Calculated properties

| compound | space group | system | method | remark | result | experiment |
|---|---|---|---|---|---|---|
| GeSi3 | P-4m2 | -3% biaxial strain in the (001) plane | PBE | - | lowest optical phonon at the zone centre (negative if imaginary) 117.0 cm⁻¹ | - |
| Ge3Si11 | R3m | under uniaxial strain of +1% in the [0001] direction, other dimensions fixed | PBE0 | - | theoretical band gap 1.56 eV | - |
| PbGe2Te3 | P-3m1 | under biaxial strain of +1% in the (0001) plane | PET-MAD-S 1.6 (machine-learned potential) | - | volume 29.7 Å³/atom | - |
| AlGa2N3 | Imm2 | under biaxial strain of +1% in the (001) plane | PBEsol | - | energy relative to the unstrained cell 1.751 meV/atom; mean in-plane stress, positive in tension 2.523 GPa | - |
| W4S3Se2Te3 | Pm | under biaxial strain of +3% in the (001) plane, other dimensions fixed | r2SCAN+rVV10 | - | mean distance to the nearest neighbour 2.556 Å; shortest distance from Se to its first shell of neighbours 2.517 Å; longest distance from Se to its first shell of neighbours 2.577 Å | - |
| wurtzite indium mononitride | - | - | PET-MAD-S 1.6+D3(BJ) (machine-learned potential) | - | bulk modulus 143 GPa | bulk modulus = 126 GPa (powder) |
| Ta2SSe3 | R3m | - | PET-OMAD-S (machine-learned potential) | doubtful: it includes the strain energy of another functional's geometry | energy relative to the Pm order -1.113 meV/atom | - |
| YReRu2Si2 | Cmmm | - | SCAN | - | theoretical band gap 0.00 eV | - |
| TiTaAlC | P-3m1 | ordering with P-3m1 symmetry, 17% of pairs unlike | r2SCAN | - | formation energy -0.75 eV/atom | - |
| MgY2Te4 | P-6m2 | under biaxial strain of +1% in the (0001) plane | revPBE | - | hole mass (harmonic mean over directions) 0.792 m_e; energy relative to the unstrained cell 1.300 meV/atom; mean in-plane stress, positive in tension 0.510 GPa | - |
| LaB6 | Pm-3m | at 8 GPa | r2SCAN | - | lowest optical phonon at the zone centre (negative if imaginary) 208.7 cm⁻¹ | - |
| NbCr | R-3m | - | revPBE | - | density of states within about 0.2 eV of the Fermi level 1.132 states/eV per atom; mean Fermi velocity 4.310 10⁵ m/s | - |
| Cr2PBr2I | Pmm2 | in the ferromagnetic phase | LDA | - | density of states within about 0.2 eV of the Fermi level 0.332 states/eV per atom; spin polarisation near the Fermi level 98.94 %; largest spin moment on one atom 3.005 μB | - |
| LiBiZr2O6 | P4/mmm | - | PBE | doubtful | hole mass (harmonic mean over directions) 1.662 m_e | - |
| MoFeCo2P2 | P-62m | - | LDA | - | magnetic moment 0.40 μB/atom | - |
| Pt2GeSi | P21/m | - | PBE | doubtful: it includes the strain energy of another functional's geometry | formation energy -0.56 eV/atom | - |
| Ga4TeSeS2 | Fmm2 | under uniaxial strain of -1.5% in the [001] direction, other dimensions fixed | r2SCAN | - | mean distance to the nearest neighbour 2.535 Å; shortest distance from S to its first shell of neighbours 2.304 Å; longest distance from S to its first shell of neighbours 2.304 Å | - |
| Al3P2As | I-4m2 | lattice fixed to that of Ga3P2As | HSE06@PBE | - | theoretical smallest direct gap 2.545 eV | - |
| Mg4SSeTe2 | P4mm | - | PBE | - | energy relative to the P4/mmm order -36.60 meV/atom | - |
| TaNb2VO10 | Pm | [010] axis strained uniaxially by +2.4% | RPBE | - | theoretical band gap 1.39 eV | - |
| InAlAsSb | Pmm2 | - | PET-OMat-S (machine-learned potential) | - | bulk modulus 49 GPa | - |
| NaSb | P4/mmm | - | WC | - | density of states within about 0.2 eV of the Fermi level 0.306 states/eV per atom; mean Fermi velocity 11.72 10⁵ m/s | - |
| copper tungsten sulfide (Cu2WS4) | - | two-dimensional crystal | PBEsol | - | lattice constant a 5.378 Å; mean distance to the nearest neighbour 2.252 Å; height between the outermost atoms 2.587 Å; shortest distance from Cu to its first shell of neighbours 2.301 Å; longest distance from Cu to its first shell of neighbours 2.301 Å | - |
| HfZr2Nb2O10 | R-3m | under biaxial strain of -1% in the (0001) plane | vdW-DF-C09 | doubtful | density of states within about 0.4 eV of the Fermi level 0.514 states/eV per atom | - |
| NbWO5 | I4mm | at p = 4.5 GPa | PBEsol | - | change in volume -3.148 % | - |
| CuPd2AuSn2 | P-3m1 | - | r2SCAN | - | lattice constant a 4.630 Å; lattice constant c 5.537 Å; density 11.48 g/cm³; mean distance to the nearest neighbour 2.712 Å; shortest distance from Sn to its first shell of neighbours 2.683 Å; longest distance from Sn to its first shell of neighbours 3.075 Å | - |
| Li2VO3 | Cc | in the ferromagnetic phase | r2SCANh | - | magnetic moment 0.17 μB/atom | - |
| Bi2TaPO8 | Cm | - | SevenNet-l3i5 (machine-learned potential) | - | formation energy -1.84 eV/atom | - |
| defect chalcopyrite zinc selenogallate | - | under biaxial strain of +2% in the (001) plane | PBEsol | - | strain normal to the (001) plane -2.003 % | - |
| molybdenum monocarbide (MoC) | P63/mmc | - | PBEsol | - | volume 11.8 Å³/atom | - |
| RhCo | R-3m | at p = 4 GPa | PBEsol | - | density of states within about 0.2 eV of the Fermi level 1.524 states/eV per atom; mean Fermi velocity 3.589 10⁵ m/s; spin polarisation near the Fermi level -13.82 %; largest spin moment on one atom 1.715 μB | - |
| VMoSe3S | P3m1 | at p = 2 GPa | PBE+D3(BJ) | - | change in volume -3.664 % | - |